palladium monotelluride in Fm-3m; r²SCAN (remark: metallic, and in good metals electrons carry most of the heat); B/G ratio: 3.94; longitudinal speed of sound: 3.90 km s⁻¹; transverse speed of sound: 1.70 km s⁻¹; average sound velocity: 1.92 km s⁻¹; TD: 205 K; κ_min: 0.52 W/m·K; vs lab value: PdTe (NiAs-type hexagonal, P63/mmc): Debye temperature = 213 K (single crystal, calorimetric, low-temperature specific heat)